* ZnS (P63mc), +1% uniaxial strain along [1-100]: HSE06 hybrid DFT calculated direct band gap 3.242 eV, strain-induced change in total energy 0.597 meV atom⁻¹, axial stress under uniaxial loading (tensile positive) 0.977 GPa [experiment: unstrained ZnS (sphalerite, F-43m): band gap 3.7 eV (0 K)]
* chalcopyrite ZnSiAs2 (No. 122), at 1.5 GPa: HSE06 hybrid DFT calculated direct band gap 1.784 eV [experiment: ZnSiAs2 (I-42d) at ambient pressure: smallest direct gap 2.12 eV (300 K, reflectance spectra)]
* LaPtSbO6 (P312), +1.6% biaxial strain in the (0001) plane, other dimensions held: HSE12 calculated direct band gap 4.617 eV
* Rb3AlGa2O6 (No. 12): HSE06 hybrid DFT calculated direct band gap 5.110 eV
* LaSc2Ga2N5 (No. 166), on the lattice of YSc2Ga2N5: HSE06 hybrid DFT calculated direct band gap 1.474 eV
* SiP (No. 166), at 1.5 GPa: r2SCAN+D3(BJ) calculated direct band gap 2.180 eV [experiment: SiP (Cmc21) at ambient pressure: band gap 1.71 eV]
* ordered Mg0.25Cd0.5Hg0.25Te (No. 111), at 1 GPa: r2SCAN meta-GGA calculated direct band gap 1.134 eV
* Cd2YPO6 (No. 148): QSGW calculated direct band gap 4.579 eV
* double perovskite MgLa2GeO6: DD-r2SCANH calculated direct band gap 7.054 eV
* PbSnS3 (C2/m): HSE06 hybrid DFT calculated direct band gap 1.496 eV [experiment: PbSnS3 (orthorhombic, Pnma): band gap 1.05 eV]
* ZnLiVO4 (Cmcm), at 5 GPa: HSE06 hybrid DFT calculated direct band gap 4.634 eV
* ordered KAuSe1.5S0.5 (No. 38), on the lattice of Rb2Au2Se3S: HSE06 hybrid DFT calculated direct band gap 2.146 eV